DFT results

ZnCdBi4Se8 (C2) by GGA-PBE → calculated electronic band gap 0.4 eV
indium metal (In) (R-3m, rhombohedral) by SevenNet-l3i5 (machine-learned potential) (remark: doubtful: it relaxed to a cell whose proportions differ from the given one's by over 8%) → highest phonon frequency at q = 0 for the cell used in the calculation 79.61 1/cm
B1 tantalum(IV) carbide, at a pressure of 7.5 GPa by GGA-PBE → lattice parameter a 4.442 Å, volumetric mass density 14.62 g/cm³, average nearest-neighbor distance 2.221 Å, distance from carbon to the closest atom in its first coordination shell 2.221 Å, largest C–ligand distance in the first coordination shell 2.221 Å, volumetric strain -2.191 % [experiment: TaC (Fm-3m) at ambient pressure: a = 4.445 Å (X-ray diffraction); TaC (NaCl type, Fm-3m) at ambient pressure: density 14.5 g/cm³ (X-ray density)]
La8S (lanthanum sulfide) (P-62m, hexagonal) by GGA-PBEsol → volume per atom 32 Å3/atom
marcasite-type ruthenium diarsenide, (001)-plane biaxial strain: +2.4% by MACE-MPA-0 (machine-learned potential) → lowest zone-center optical phonon frequency (negative if imaginary) 109.3 1/cm
PdTe2 (Pa-3), at 1 GPa by GGA-PBE → lowest zone-center optical phonon frequency (negative if imaginary) 43.69 1/cm
FeSi-type osmium monosilicide, (111)-plane biaxial strain: -1% by GGA-PBEsol → volume per atom 13 Å3/atom [experiment: unstrained OsSi (P213): volume 13.22 Å³/atom (diffraction)]
LuAgZnP2 (lutetium silver zinc phosphide) (P3m1, trigonal) by GGA-PBEsol (remark: doubtful) → average electron effective mass 0.36 m_0